Crystal; Symmetry; System; Functional; Computed E_g (direct) [eV]; measured
MgZnO2; P4/nmm, no. 129; -; DFT-HSE06; 4.644; MgZnO2 (alloy, P63mc): band gap 4.5 eV (film)
CsRbV2N4; F-43m; +1% uniaxial strain along [110]; DFT (LDA); 0.539; -